Ac3Au2Si2 (Immm, No. 71), compare: mixture by RPBE -> V0 (RPBE) 29.02 Å3/atom, energy of formation E_f at the RPBE level -0.713 eV per atom
W2CO2 (P63/mmc), compare: mixture by RPBE -> V0 (RPBE) 13.30 Å3/atom, energy of formation E_f at the RPBE level -1.109 eV per atom
rocksalt NiH, compare: elements by RPBE -> V0 (RPBE) 6.61 Å3/atom, energy of formation E_f at the RPBE level 0.047 eV per atom [experiment: formation enthalpy -4.4 kJ/mol]
CaAl2O4 (P21/m, No. 11), compare: structure by RPBE -> V0 (RPBE) 11.38 Å3/atom, energy of formation E_f at the RPBE level -2.831 eV per atom [experiment: CaAl2O4 (P21/c): volume 12.73 Å³/atom (diffraction); CaAl2O4 (amorphous): formation enthalpy -545 kcal/mol (298 K, glass)]
BaBeSi (P63/mmc, No. 194), compare: mixture by RPBE -> V0 (RPBE) 24.91 Å3/atom, energy of formation E_f at the RPBE level -0.149 eV per atom
B82 Ni2In, compare: mixture by RPBE -> V0 (RPBE) 14.59 Å3/atom, energy of formation E_f at the RPBE level -0.001 eV per atom [experiment: volume 12.97 Å³/atom (diffraction)]
BaAu5 (P6/mmm, No. 191), compare: elements by RPBE -> V0 (RPBE) 23.66 Å3/atom, energy of formation E_f at the RPBE level -0.463 eV per atom [experiment: volume 21.23 Å³/atom (diffraction)]
SmLu2Pd2 (R-3), compare: mixture by RPBE (remark: 4f levels left out) -> V0 (RPBE) 24.85 Å3/atom, energy of formation E_f at the RPBE level -0.687 eV per atom
LaRh3B2 (P6/mmm, No. 191), compare: mixture by RPBE -> V0 (RPBE) 14.05 Å3/atom, energy of formation E_f at the RPBE level -0.656 eV per atom [experiment: volume 13.63 Å³/atom (diffraction)]
NiPtGe (Pnma, No. 62), compare: structure by RPBE -> V0 (RPBE) 14.26 Å3/atom, energy of formation E_f at the RPBE level -0.332 eV per atom
LaIrSb (Pnma, No. 62), compare: mixture by RPBE -> V0 (RPBE) 24.06 Å3/atom, energy of formation E_f at the RPBE level -0.853 eV per atom
KRhP (P4/nmm, No. 129), compare: mixture by RPBE -> V0 (RPBE) 28.58 Å3/atom, energy of formation E_f at the RPBE level -0.620 eV per atom